Simulation summary

| crystal | symmetry | system | functional | remark | B_0 [GPa] | experimental value |
|---|---|---|---|---|---|---|
| WMnAs | P4/nmm | - | PET-OMat-S (machine-learned potential) | not the ground state | 112 | - |
| BaRhO₆Br | No. 149 | same cell size and shape as BaRhO₆I | r²SCAN | - | 79 | - |
| Sr2RhNiSi2 | P-4m2 | - | SevenNet-l3i5 (machine-learned potential) | - | 25 | - |
| Hf2Ta3Al6 | Cmmm | - | PET-OMAD-S (machine-learned potential) | - | 137 | - |
| W₂InC | No. 194 | - | PET-OMat-S (machine-learned potential) | - | 188 | - |
| hexagonal GeSe | - | - | BEEF-vdW | doubtful: it relaxed to a cell whose proportions differ from the given one's by over 8% | 20 | GeSe (Pnma): bulk modulus 37.9 GPa |
| ordered ZnS₀.₅Te₀.₅ | No. 122 | - | Stillinger-Weber (force field) | - | 91 | - |
| Pb₂MgSTeSe | No. 8 | - | GGA-PBEsol | - | 49 | - |
| NbCo₂B₄ | No. 71 | same cell size and shape as CrCo₂B₄ | PET-OMat-S (machine-learned potential) | - | 451 | - |
| CoPtPdNi | P2/m | - | EAM (force field) | - | 209 | - |
| SnGe2Si13 | P-42m | - | SG4 | - | 88 | - |
| C₄H₁₄F₂CoN₂O₆ | No. 14 | - | PET-OMat-S (machine-learned potential) | - | 14 | - |
| NbSi₇C₃Ge₅ | No. 160 | - | PET-MAD-S 1.6 (machine-learned potential) | - | 107 | - |
| LaCoAl6 | P4/mmm | on the lattice of LaCoGa6 | HSE03 | - | 100 | - |
| Sr₃MoSe₆ | No. 12 | - | PET-MAD-S 1.6 (machine-learned potential) | - | 34 | - |
| HfTi₂MoC₂N₂ | No. 5 | ordered, space group C2 | PET-OMat-S (machine-learned potential) | - | 247 | - |